How well do first-principles methods describe GdFeO3 (Pnma)?

### Density
| source | value | notes |
|---|---|---|
| r2SCAN meta-GGA | 7.56 g/cm³ | calculated |
| DFT (PBE) | 7.42 g/cm³ | calculated |
| r2SCAN+U | 7.51 g/cm³ | calculated |
| expt. | 7.531 g/cm³ | perovskite, from unit-cell volume |
| expt. | 7.52 g/cm³ | orthorhombic perovskite |

### Volume
| source | value | notes |
|---|---|---|
| PBE0 | 11.49 Å³/atom | calculated |
| r2SCAN meta-GGA | 11.47 Å³/atom | calculated |
| revPBE+D3 | 11.5 Å³/atom | calculated |
| DFT-LDA | 10.01 Å³/atom | calculated |
| DFT (PBE) | 11.69 Å³/atom | calculated |
| vdW-DF2 | 12.47 Å³/atom | calculated |
| r2SCAN+rVV10 | 11.36 Å³/atom | calculated |
| r2SCANh | 11.43 Å³/atom | calculated |
| PBEsol, at 300 K with vibrations, on the crystal relaxed again in that | 11.33 Å³/atom | calculated |
| DFT (PBEsol) | 11.2 Å³/atom | calculated |
| RPBE | 12.05 Å³/atom | calculated |
| r2SCAN+U | 11.54 Å³/atom | calculated |
| HSE06 hybrid DFT | 11.48 Å³/atom | calculated |
| optB88-vdW | 11.57 Å³/atom | calculated |
| expt. | 11.50 Å³/atom | diffraction |

### Net moment
| source | value | notes |
|---|---|---|
| DFT-LDA | 0.2 μB/atom | calculated |
| DFT (PBE) | 0 μB/atom | calculated |
| r2SCAN+U | 0 μB/atom | calculated |
| r2SCAN meta-GGA | 0 μB/atom | calculated |
| PBE+U | 0 μB/atom | calculated |
| expt. | 0.0098 μB | saturation moment per atom, orthoferrite, in a saturating field, weak ferromagnetic moment of canted antiferromagnet |

### Highest zone-center phonon (calculated without LO-TO splitting)
| source | value | notes |
|---|---|---|
| r2SCAN+D4 | 631 cm⁻¹ | calculated |
| r2SCAN+D3 | 634 cm⁻¹ | calculated |
| LAK | 630 cm⁻¹ | calculated |
| r2SCANh | 662 cm⁻¹ | calculated |
| DFT-LDA | 630 cm⁻¹ | calculated |
| DFT (PBE) | 542 cm⁻¹ | calculated |
| r2SCAN+U | 649 cm⁻¹ | calculated |
| PBE0 | 667 cm⁻¹ | calculated |
| revPBE | 534 cm⁻¹ | calculated |
| HSE06 hybrid DFT | 665 cm⁻¹ | calculated |
| PBE+U | 596 cm⁻¹ | calculated |
| r2SCAN meta-GGA | 626 cm⁻¹ | calculated |
| DFT (PBEsol) | 558 cm⁻¹ | calculated |
| PBE+D3 | 557 cm⁻¹ | calculated |
| expt. | 640.5 cm⁻¹ | powder, 80 K, Raman |

### Band gap
| source | value | notes |
|---|---|---|
| DFT (PBEsol) | 0.40 eV | calculated |
| vdW-DF2 | 0.38 eV | calculated |
| PBE0 | 4.40 eV | calculated |
| HSE06+D3 | 3.63 eV | calculated |
| optB88-vdW | 0.54 eV | calculated |
| DFT (PBE) | 0.61 eV | calculated |
| r2SCAN0 | 5.13 eV | calculated |
| r2SCAN meta-GGA | 1.67 eV | calculated |
| BEEF-vdW | 0.86 eV | calculated |
| PBE+D3 | 0.57 eV | calculated |
| DFT-LDA | 0.00 eV | calculated |
| B3LYP | 3.54 eV | calculated |
| HSE06 hybrid DFT | 3.63 eV | calculated |
| rev-vdW-DF2 | 0.51 eV | calculated |
| expt. | 2.18 eV | powder, UV-vis diffuse reflectance |
| expt. | 2.21 eV | powder, UV-vis absorption |

### Formation energy
| source | value | notes |
|---|---|---|
| HSE06 hybrid DFT | -2.701 eV/atom | calculated |
| RPBE | -2.227 eV/atom | calculated |
| HSEsol | -2.784 eV/atom | calculated |
| r2SCAN+rVV10 | -2.821 eV/atom | calculated |
| BLYP | -2.491 eV/atom | calculated |
| PBE0 | -2.716 eV/atom | calculated |
| r2SCANh | -2.839 eV/atom | calculated |
| DFT (PBE) | -2.377 eV/atom | calculated |
| DFT-LDA | -2.689 eV/atom | calculated |
| r2SCAN meta-GGA | -2.756 eV/atom | calculated |
| PBE+U | -2.832 eV/atom | calculated |
| BEEF-vdW | -2.437 eV/atom | calculated |
| DFT (PBEsol) | -2.448 eV/atom | calculated |
| revPBE | -2.236 eV/atom | calculated |
| expt. | -1370 kJ/mol, or -2.83 eV/atom | formation enthalpy, compiled experimental thermochemistry |
| expt. | -1360 kJ/mol, or -2.82 eV/atom | formation enthalpy, 298.15 K, solid-state electrochemical cells and DSC |